Simulation summary

We ran DFT-LDA on an isolated sheet of WMoO$_{6}$ (remark: doubtful) and found that its ionization energy is 9.02 eV.

When HfTi$_{4}$MoSi$_{4}$ [P4/m] is calculated with TPSS (remark: doubtful: it includes the strain energy of another functional's geometry), the formation energy is -0.79 eV per atom.

We ran HSE on Al5PSb4 [R3m] (+1.5% biaxial strain in the (0001) plane) and found that its theoretical band gap is 0.87 eV.

We ran GGA-PBEsol on GaAl$_{5}$As$_{6}$ [Pmm2] (at 0.5 GPa) and found that its volume is 22.7 Å³ per atom.

We ran SCAN on V$_{4}$InAlC$_{2}$ [P$\bar{6}$m2] (remark: doubtful: it includes the strain energy of another functional's geometry) and found that its formation energy is -0.52 eV per atom.

We ran SevenNet-l3i5 (machine-learned potential) on ordered Cd0.25Zn0.75Se0.125S0.125Te0.75 [Cm, No. 8] and found that its volume is 29.2 Å³ per atom.

We ran GGA-PBEsol on BaMnOsO6 [P312] (-3% biaxial strain in the (0001) plane) (remark: doubtful) and found that its energy relative to the unstrained cell is 21.45 meV/atom and its mean in-plane stress, positive in tension is -7.831 GPa.

When an isolated sheet of Nb$_{2}$S$_{3}$Te (-0.8% uniaxial strain along a shortest lattice vector) is calculated with r²SCAN, the transverse strain in the plane is 0.239 %.

We ran MACE-MPA-0 (machine-learned potential) on TiCuAl2 [P4/mmm] (remark: doubtful: it relaxed to a cell whose proportions differ from the given one's by over 8%) and found that its shear modulus (Hill average) is 62.19 GPa, its Young's modulus (Hill average) is 160.4 GPa, its elastic constant C11 is 207.1 GPa, its elastic constant C12 is 61.93 GPa, its elastic constant C13 is 107.6 GPa and its elastic constant C33 is 174.3 GPa.

We ran vdW-DF2 on In$_{7}$PAs$_{4}$Sb$_{2}$ [R3m] (remark: doubtful: it includes the strain energy of another functional's geometry) and found that its formation energy is -0.10 eV per atom.

We ran r²SCAN on In$_{9}$GaPb$_{2}$ [P4/mmm] (+1% biaxial strain in the (010) plane) and found that its volume is 27.0 Å³ per atom.

We ran MACE-MPA-0 (machine-learned potential) on CoNiInSb [Pmma] (+1.5% biaxial strain in the (100) plane) and found that its volume is 17.7 Å³ per atom.

We ran PET-OMAD-S (machine-learned potential) on Cs$_{3}$Rb$_{3}$Bi$_{2}$ [P3m1] and found that its volume is 52.5 Å³ per atom.

Experimentally, ZnSe (F-43m) has a volume of 22.55 Å³/atom (diffraction). We ran rev-vdW-DF2 on ZnSe [Fm-3m] and found that its volume is 19.0 Å³ per atom.

When Au$_{2}$AgSn$_{4}$ [R$\bar{3}$m] (on the lattice of Pt2AgSn4) is calculated with WC, the density of states within about 0.2 eV of the Fermi level is 0.391 states/eV per atom.

When MgPbHg$_{6}$Se$_{8}$ [Pm] is calculated with r²SCAN, the volume is 30.3 Å³ per atom.

We ran GGA-PBEsol on WGeO$_{4}$ [P4/mmm] (at 6 GPa) and found that its volume is 9.3 Å³ per atom.

When LaLuN$_{2}$ [P4/mmm] is calculated with PET-OMat-S (machine-learned potential), the bulk modulus is 138 GPa.

When Fe$_{9}$Co$_{2}$Pt [P4/mmm] is calculated with r²SCAN (remark: without LO-TO splitting), the highest zone-center phonon is 305 cm⁻¹.

We ran r²SCAN on Ti$_{3}$CrTe$_{6}$ [R$\bar{3}$] and found that its magnetic moment is 0.60 μB per atom.

Measurements on PdF2 (P42/mnm) find a volume of 13.64 Å³/atom (diffraction). When palladium(II) fluoride [Fm$\bar{3}$m] is calculated with rSCAN, the volume is 12.1 Å³ per atom.

When Hf$_{3}$ZrC$_{2}$ [Pm] (+2% uniaxial strain along [010], other dimensions held) is calculated with r²SCAN, the density of states within about 0.2 eV of the Fermi level is 0.573 states/eV per atom, the energy relative to the unstrained cell is 5.947 meV/atom and the uniaxial stress, positive in tension is 5.585 GPa.

We ran DFT-LDA on Nb$_{2}$MnPd$_{9}$ [P4/mmm] and found that its density of states within about 0.4 eV of the Fermi level is 0.660 states/eV per atom, its spin polarisation near the Fermi level is 1.95 % and its largest spin moment on one atom is 3.984 μB.

We ran GGA-PBEsol on YbPd2 [Fd-3m] (remark: doubtful: two programs disagree under PBEsol) and found that its density of states within about 0.2 eV of the Fermi level is 0.637 states/eV per atom.